Formula; Space group; System; Theory; Result; experiment
ordered PtIn1.5Ga0.5; P-4m2; under uniaxial strain of -2% in the [100] direction; DFT (PBE); volume 21.4 Å³/atom; -
SiO2; I41/amd; +1.5% biaxial strain in the (100) plane; DFT (PBEsol); volume 8.8 Å³/atom; unstrained SiO2 (P3221): volume = 12.56 Å³/atom (diffraction)
GaAlNP; Pmc2_1; -; DFT-LDA; mean electron effective mass 0.20 m_e; -
TaNbO5; Pm; +2.4% biaxial strain parallel to (001); DFT (PBEsol); volume 14.2 Å³/atom; -
Al8AsP3Sb4; R3m; under uniaxial strain of +3% in the [11-20] direction; DFT (PBEsol); "lattice constant a 8.253 Å; lattice constant c 20.21 Å; density 3.569 g/cm³; mean distance to the nearest neighbour 2.465 Å; shortest distance from P to its first shell of neighbours 2.381 Å; longest distance from P to its first shell of neighbours 2.512 Å"; -
ordered Hf0.5Ti0.5Se2; -; two-dimensional structure; r2SCAN meta-GGA; "lattice constant a 3.677 Å; lattice constant b 6.367 Å; mean distance to the nearest neighbour 2.594 Å; height between the outermost atoms 3.105 Å"; -
FePtNi; I4mm; -; DFT (PBE); formation energy -0.11 eV/atom; -
ordered Cd0.5Zn0.5Se; P-4m2; -; DFT (PBE); energy relative to the Pmc21 structure 1.24 meV/atom; -